tetragonal Bi1 Gd1 O1 Se2 in P4/nmm | r²SCAN+rVV10 | maximum spin moment within an atomic sphere: 6.86 μB
orthorhombic intermetallic CrPdPt₄ in Pmmm | r2SCAN | maximum spin moment within an atomic sphere: 3.00 μB
monoclinic BaFe₂S₃ (barium iron sulfide) in Pm | r2SCAN | maximum spin moment within an atomic sphere: 3.10 μB | min E(other magnetic orders) − min E(altermagnetic orders): -142 meV per magnetic atom [experiment: BaFe2S3 (orthorhombic Cmcm spin ladder): ordered moment 1.29 μB (for Fe, neutron diffraction)]
orthorhombic Ce2 Cl3 N1 in Ibam | r²SCAN+U | maximum spin moment within an atomic sphere: 0.94 μB | min E(other magnetic orders) − min E(altermagnetic orders): -0.1 meV per magnetic atom
monoclinic Mn2 O13 P4 in C2/c | r²SCAN+U+rVV10 | maximum spin moment within an atomic sphere: 3.31 μB | min E(other magnetic orders) − min E(altermagnetic orders): -2.5 meV per magnetic atom
rhombohedral AgCrTe₂ (silver chromium telluride) in R3m | r²SCAN+rVV10 | maximum spin moment within an atomic sphere: 3.18 μB
NpP2O6F2 in C2/m | r²SCAN+rVV10 | maximum spin moment within an atomic sphere: 2.60 μB
orthorhombic intermetallic Ti₁₂Ga₃Sn in Pmmm | r2SCAN | maximum spin moment within an atomic sphere: 0.69 μB
trigonal Cs₂GdYS₄ (cesium gadolinium yttrium sulfide) in P-3m1 | r²SCAN+rVV10 | maximum spin moment within an atomic sphere: 6.97 μB
BaNiScS3 in Cmcm | r2SCAN | maximum spin moment within an atomic sphere: 0.84 μB
tetragonal intermetallic Sc₃MnNi₂ in P4/mmm | r2SCAN | maximum spin moment within an atomic sphere: 3.94 μB
tetragonal LaFeNiAs₂ (lanthanum iron nickel arsenide) in I-4m2 | r2SCAN | maximum spin moment within an atomic sphere: 2.63 μB
monoclinic C₅H₉Cl₄FeN₂ in P2₁ | r²SCAN+rVV10 | maximum spin moment within an atomic sphere: 3.78 μB | average spin splitting within 1 eV below the valence band maximum: 0.004 eV | mean spin-splitting energy over the first 1 eV of the unoccupied bands: 0.00 eV | min E(other magnetic orders) − min E(altermagnetic orders): 0.0 meV per magnetic atom
Ti6NiGa2 in P-62m | r2SCAN | maximum spin moment within an atomic sphere: 0.79 μB
tetragonal intermetallic Sc₃FeRu₄ in P4/mmm | r2SCAN | maximum spin moment within an atomic sphere: 3.25 μB
monoclinic K₂AgCu₃F₁₂ (potassium silver copper fluoride) in Cm | r2SCAN | maximum spin moment within an atomic sphere: 1.08 μB
tetragonal SCBO (SrCu₂(BO₃)₂) in I4/mcm | r²SCAN+U | maximum spin moment within an atomic sphere: 0.68 μB
rhombohedral plutonium monosulfide (PuS) in R-3m | r2SCAN | maximum spin moment within an atomic sphere: 4.88 μB
tetragonal BaYMn₂S₅ (barium yttrium manganese sulfide) in P4/mmm | r2SCAN | maximum spin moment within an atomic sphere: 3.83 μB
CaCo in R-3m | r²SCAN+rVV10 | maximum spin moment within an atomic sphere: 1.63 μB
orthorhombic CuInNpSe₃ (copper indium neptunium selenide) in Cmcm | r²SCAN+rVV10 | maximum spin moment within an atomic sphere: 3.10 μB | min E(other magnetic orders) − min E(altermagnetic orders): -5.4 meV per magnetic atom
tetragonal intermetallic Zr₅Fe₂Au in I4/mcm | r2SCAN | maximum spin moment within an atomic sphere: 2.08 μB | min E(other magnetic orders) − min E(altermagnetic orders): -9.9 meV per magnetic atom
La3MnGaS7 in P63 | r2SCAN | maximum spin moment within an atomic sphere: 4.24 μB | average spin splitting within 1 eV below the valence band maximum: 0.015 eV | mean spin-splitting energy over the first 1 eV of the unoccupied bands: 0.007 eV | min E(other magnetic orders) − min E(altermagnetic orders): 0.1 meV per magnetic atom
monoclinic Cu1 F6 Te1 in Cc | r²SCAN+U | maximum spin moment within an atomic sphere: 0.77 μB | average spin splitting within 1 eV below the valence band maximum: 0.067 eV | mean spin-splitting energy over the first 1 eV of the unoccupied bands: 0.040 eV | min E(other magnetic orders) − min E(altermagnetic orders): 0.0 meV per magnetic atom
monoclinic Fe2 Ge1 I8 in C2/m | r²SCAN+U+rVV10 | maximum spin moment within an atomic sphere: 3.79 μB
monoclinic Ba1 Ge2 Mn1 S6 in C2/c | r2SCAN | maximum spin moment within an atomic sphere: 4.34 μB
tetragonal intermetallic V₂FePd in P4/mmm | r2SCAN | maximum spin moment within an atomic sphere: 1.44 μB
trigonal Ir1 O6 Rb1 Te1 in P312 | r2SCAN | maximum spin moment within an atomic sphere: 0.83 μB
monoclinic Mn₂Ti₃O₈ (manganese titanium oxide) in C2/m | r²SCAN+U | maximum spin moment within an atomic sphere: 4.22 μB
monoclinic YCuF₅ (yttrium copper fluoride) in C2/c | r²SCAN+U | maximum spin moment within an atomic sphere: 0.81 μB | average spin splitting within 1 eV below the valence band maximum: 0.008 eV | mean spin-splitting energy over the first 1 eV of the unoccupied bands: 0.003 eV | min E(other magnetic orders) − min E(altermagnetic orders): 0.0 meV per magnetic atom
trigonal MnRhVO₆ (manganese rhodium vanadium oxide) in P-31c | r²SCAN+U | maximum spin moment within an atomic sphere: 2.60 μB | min E(other magnetic orders) − min E(altermagnetic orders): -3.7 meV per magnetic atom
orthorhombic intermetallic Ca₂Ir₃ in Immm | r2SCAN | maximum spin moment within an atomic sphere: 0.55 μB